First-principles data

When LiGeP (R3m, #160) is calculated with r2SCAN+rVV10, the orientationally averaged effective hole mass (harmonic average) is 0.456 m0.

When MgScZnPt (P4mm) is calculated with PET-MAD-S 1.6 (machine-learned potential), the E$_{form}$ is -0.7 eV atom⁻¹.

When YSeCl (F$\bar{4}$3m, #216) is calculated with DD-r2SCANH, the calculated band gap is 3.9 eV.

We ran PET-OMat-S+D3(BJ) (machine-learned potential) on Pb$_{2}$CdMgP$_{4}$ (I$\bar{4}$, #82) and found that its E$_{form}$ is 0.1 eV atom⁻¹.

We ran DFT-PBEsol on InCuHf (P6$_{3}$mc, #186) and found that its calculated band gap is 0.0 eV.

When GaMoSb (I4mm, #107) is calculated with DFT-PBEsol (remark: doubtful), the basal-plane ρ$_{e}$-ph at 300 K is 43.57 uOhm cm, the c-axis resistivity due to electron-phonon scattering at 300 K is 35.76 uOhm cm, the electron-phonon coupling strength λ is 0.127 and the electronic MFP λ$_{e}$ (T = 300 K) is 15.98 nm.

We ran PET-MAD-S 1.6+D3(BJ) (machine-learned potential) on VZn$_{2}$N$_{3}$ (Cmc2$_{1}$, #36) and found that its atomic volume is 11 Å^3/atom.

We ran optB88-vdW on CdZn$_{3}$Ca$_{4}$Si$_{4}$ (Imm2, #44) and found that its DOS near E$_{F}$ (about ±0.4 eV) is 0.275 states/eV per atom.

When VGeSi (I4mm, #107) (on the lattice of WGeSi) is calculated with DFT (LDA), the DOS near E$_{F}$ (about ±0.2 eV) is 0.442 states/eV per atom and the Fermi-surface average of v$_{F}$ is 4.772 10⁵ m/s.

We ran DFT-PBEsol on BaRuIrGe2 (I-4m2) and found that its intrinsic resistivity at 300 K is 22 uOhm cm.

We ran DFT-r2SCAN on Ga$_{2}$Os (I4/mmm, #139) and found that its calculated density is 12.97 g/cm^3, its nearest-neighbor distance averaged over all atoms is 2.642 Å, its lattice parameter along the a axis is 3.208 Å, its cell parameter along the c axis is 8.202 Å and its mean distance between the gallium site and the 14 closest atoms is 2.822 Å.

We ran optB88-vdW on BaIBr (Pnma, #62) (remark: doubtful: it includes the strain energy of another functional's geometry) and found that its E$_{form}$ is -2.5 eV atom⁻¹.

We ran DFT-PBEsol on PtSe (P4$_{2}$/mmc, #131) and found that its c$_{33}$ is 268.3 GPa, its c$_{44}$ is 17.74 GPa, its highest phonon frequency at q = 0 for the cell used in the calculation is 284.3 cm^-1, its isotropic Poisson ratio (VRH) is 0.410, its v$_{L}$ (polycrystal) is 3.760 km/s and its polycrystalline transverse sound velocity is 1.470 km/s.

We ran DFT-HSE06 on YZrP2 (C2/m) and found that its calculated band gap is 0.0 eV.

When CuBaO$_{2}$ (Cmmm, #65) is calculated with MACE-MPA-0 (machine-learned potential), the highest phonon frequency at q = 0 for the cell used in the calculation is 400.3 cm^-1.

We ran DFT (LDA) on Ti$_{3}$S$_{3}$Se$_{2}$Te (P3m1, #156) (remark: doubtful: it includes the strain energy of another functional's geometry) and found that its E$_{form}$ is -1.2 eV atom⁻¹.

We ran DFT-PBEsol on Hf$_{2}$SnSiO$_{8}$ (Cmmm, #65) and found that its polycrystalline transverse sound velocity is 3.810 km/s and its elastic Debye temperature θ$_{D}$ is 565.5 K.

We ran DFT-r2SCAN on Ga$_{2}$ZnSe$_{4}$ (P$\bar{4}$2m, #111) and found that its atomic volume is 24 Å^3/atom.

When Ti$_{2}$BiLiO$_{6}$ (Pmm2, #25) is calculated with DFT-PBEsol (remark: doubtful), the electron effective mass m* is 1.23 m0.

We ran SOGGA on Zr5Te (C2/m) (remark: doubtful: it relaxed to a cell whose proportions differ from the given one's by over 8%) and found that its atomic volume is 22 Å^3/atom.

We ran DFT-PBEsol on Fe5Ir (C2/m) and found that its incompressibility is 210 GPa.

When Ti$_{3}$YB$_{8}$ (P6/mmm, #191) is calculated with PET-OMAD-S (machine-learned potential), the atomic volume is 9 Å^3/atom.

When Cu$_{2}$MgSiSe$_{4}$ (Pmn2$_{1}$, #31) (+1.2% uniaxial strain along [010]) is calculated with DFT-PBEsol, the calculated band gap is 0.8 eV.

We ran PET-MAD-S 1.6 (machine-learned potential) on SnAl$_{2}$Te (I$\bar{4}$2d, #122) and found that its atomic volume is 30 Å^3/atom.

We ran DFT-HSE06 on VAg3 (Pm-3m) (on the lattice of VPd3) and found that its lowest Γ-point phonon frequency excluding acoustic modes (imaginary reported as negative) is 149.7 cm^-1.

When VGe (P213) (on the lattice of RuGe) is calculated with DFT-PBEsol, the calculated band gap is 0.0 eV.

We ran rev-vdW-DF2 on beta-GaS (P63/mmc) (started as P63/mmc) (remark: without LO-TO splitting) and found that its ω$_{max}$(Γ) is 352 cm^-1. Measurements on it find a highest zone-centre phonon of 360.6 cm⁻¹ (β, single crystal, 298 K, A1g, highest Raman-active mode, Raman scattering).

We ran vdW-DF2 on face-centered tetragonal In and found that its ρλ perpendicular to the c-axis is 8.435 10⁻¹⁶ Ω m² and its c-axis resistivity–mean free path product is 10.73 10⁻¹⁶ Ω m².

When MgGeN$_{2}$ (R$\bar{3}$m, #166) is calculated with r2SCAN50, the calculated band gap is 6.8 eV. As measured, MgGeN2 (Pna21) has a band gap of 4.28 eV (film, optical transmittance).

We ran DFT-r2SCAN on SnCdSiO$_{5}$ (C2/c, #15) and found that its electron effective mass m* is 0.33 m0.

When Sr5TeS3Se (Cm) is calculated with DFT-PBEsol, the average high-frequency dielectric constant is 5.310 and the direction-averaged n(0) is 2.304.

When InY$_{3}$O (Pm$\bar{3}$m, #221) is calculated with PET-OMAD-S (machine-learned potential) (remark: without LO-TO splitting), the ω$_{max}$(Γ) is 424 cm^-1.